Simulation summary

Formula	Space group	System	Theory	Remark	Result	experiment
Nb₄InC₃	P6₃/mmc	[0001] axis strained uniaxially by -0.8%	PBEsol	-	calculated band gap 0.00 eV	-
ordered NbAs₀.₅P₁.₅	Cm	[001] axis strained uniaxially by -0.75%	MACE-MPA-0 (machine-learned potential)	-	energy relative to the unstrained cell 0.577 meV/atom; uniaxial stress, positive in tension -1.463 GPa	-
AgCu₂Al₃O₆	C2/m	-	PET-OMAD-S (machine-learned potential)	-	volume 10.3 Å³ per atom	-
copper(II) sulfide	P4₂/mmc	[110] axis strained uniaxially by +1.5%	MACE-MPA-0 (machine-learned potential)	-	volume 18.1 Å³ per atom	unstrained CuS (P63/mmc): volume = 17.01 Å³/atom (diffraction)
Sr₂SnPbO₆	P4mm	-	r²SCAN	doubtful: it includes the strain energy of another functional's geometry	formation energy -2.17 eV per atom	-
wurtzite SiGe	P63mc	+1.5% biaxial strain in the (0001) plane	r²SCAN	-	strain normal to the (0001) plane -0.372 %	-
Ga2Al2N3As	Pm	+2% uniaxial strain along [100]	PET-OMAD-S (machine-learned potential)	-	energy relative to the unstrained cell 3.583 meV/atom; uniaxial stress, positive in tension 4.240 GPa	-
tetragonal silver tetraiodomercurate	-	(001) in-plane biaxial strain of +1.2%	PBEsol	doubtful	mean electronic relative permittivity 6.018; long-wavelength refractive index (mean over directions) 2.453	-
CoZnO₂	R3̄m	initial space group R3̄m	LDA	-	density of states within about 0.2 eV of the Fermi level 0.663 states/eV per atom; mean Fermi velocity 1.423 10⁵ m/s; spin polarisation near the Fermi level -96.96 %; largest spin moment on one atom 2.514 μB	-
Hg₅Sn	R32	[0001] axis strained uniaxially by +1.5%	PBE	-	lattice constant a 5.865 Å; lattice constant c 16.16 Å; density 11.60 g/cm³; mean distance to the nearest neighbour 3.284 Å; shortest distance from Hg to its first shell of neighbours 3.279 Å; longest distance from Hg to its first shell of neighbours 3.477 Å	-
ZrSi₂N₄	R3m	-	GFN1-xTB (tight binding)	doubtful: it relaxed to a cell whose proportions differ from the given one's by over 8%	volume 10.2 Å³ per atom	-
NaBeAs	F4̄3m	-	PET-MAD-S 1.6 (machine-learned potential)	without LO-TO splitting	highest zone-center phonon frequency 435 cm⁻¹	-
CaGaSiH	P3m1	-	HSE06	-	calculated smallest direct gap 1.874 eV	-
Ca₂Pb₃Sn₃	P4̄m2	(001) in-plane biaxial strain of +0.75%	r²SCAN+rVV10	doubtful	density of states within about 0.2 eV of the Fermi level 0.393 states/eV per atom	-
WO3	Pm-3m	-1% biaxial strain in the (110) plane	PBE	without LO-TO splitting	highest zone-center phonon frequency 599 cm⁻¹	-
Hg5SSe2Te2	R3m	-	Stillinger-Weber (force field)	-	bulk modulus 49 GPa	-
InLiSe	P4/mmm	-	PBE	-	lowest optical phonon at the zone centre (negative if imaginary) -38.95 cm⁻¹	-
dolomite-type SrB2SnO6	R-3	-	PBE	-	formation energy -2.39 eV per atom	-
TlAlPAs	Pmm2	-	r²SCAN	-	formation energy -0.26 eV per atom	-
Pb₃Ta₂O₈	C2	-	r²SCAN	doubtful: it includes the strain energy of another functional's geometry	formation energy -2.22 eV per atom	-
Zr2Rh	I4/mcm	-2.25% biaxial strain in the (001) plane	r²SCAN	-	strain normal to the (001) plane 2.461 %	-
Nb₄AlC₃ MAX phase	-	(112̄0) in-plane biaxial strain of -1.5%	r²SCAN	-	density of states within about 0.4 eV of the Fermi level 0.286 states/eV per atom; energy relative to the unstrained cell 8.747 meV/atom; mean in-plane stress, positive in tension -7.169 GPa	-
WMoS₂Se₂	Pm	-	GFN1-xTB (tight binding)	-	hole mass (harmonic mean over directions) 0.627 m_e; shear modulus (Hill average) 32.46 GPa; Young's modulus (Hill average) 81.11 GPa; Poisson's ratio (Hill average) 0.249	-
HfSnPt₂S₈	C2/m	constrained to the TiSnPt₂S₈ lattice	PBEsol	-	mean electron effective mass 0.35 electron masses	-
CdSc₂S₄	Aem2	-	LDA	-	energy relative to the I-4 order 11.25 meV/atom	-
CsIF2	R-3m	-	PBEsol	without LO-TO splitting	highest zone-center phonon frequency 441 cm⁻¹	-
Pt₃Cu	Pmmm	-	r²SCAN	-	density of states within about 0.2 eV of the Fermi level 1.298 states/eV per atom; mean Fermi velocity 2.808 10⁵ m/s	-
GaAlNP	P3m1	-	PBEsol	without LO-TO splitting	highest zone-center phonon frequency 664 cm⁻¹	-
silver thiophosphate	Pmn2₁	(001) in-plane biaxial strain of +2.4%	SevenNet-0 (machine-learned potential)	-	volume 22.3 Å³ per atom	unstrained Ag3PS4 (Pmn21): volume = 21.32 Å³/atom (diffraction)
mercury telluride	P6₃mc	-	PBE+D3	-	calculated band gap 0.00 eV	HgTe (F-43m): band gap = 0.0 eV (300 K)
TaSi₂CGe₂	P3m1	-4.5% biaxial strain in (0001), no Poisson relaxation	PBE	-	mean distance to the nearest neighbour 2.133 Å; shortest distance from C to its first shell of neighbours 1.899 Å; longest distance from C to its first shell of neighbours 2.036 Å	-
ZnBi₂Te₄	R3̄m	constrained to the MnBi₂Te₄ lattice	rev-vdW-DF2	-	mean distance to the nearest neighbour 3.001 Å; mean distance from the Zn site to its 6 nearest neighbours 2.921 Å	-